Simulation summary

Experimentally, TaN (P-6m2) at ambient pressure has a volume of 10.78 Å³/atom (diffraction). We ran MS2 on WC-type tantalum nitride (at 12 GPa) and found that its mean atomic volume is 10.4 Å³/atom.

We ran GFN1-xTB (tight binding) on B<sub>2</sub>PN (space group Cm, No. 8) and found that its mean atomic volume is 8.9 Å³/atom.

Measurements on YPb3 (Pm-3m) find a volume of 27.89 Å³/atom (diffraction). When YPb<sub>3</sub> (space group Pm-3m, No. 221) is calculated with PET-OMAD-S (machine-learned potential), the mean atomic volume is 27.8 Å³/atom.

As measured, BaAu2 (P6/mmm) has a volume of 27.44 Å³/atom (diffraction). We ran PET-MAD-S 1.6 (machine-learned potential) on BaAu<sub>2</sub> (space group P6/mmm, No. 191) and found that its mean atomic volume is 28.2 Å³/atom.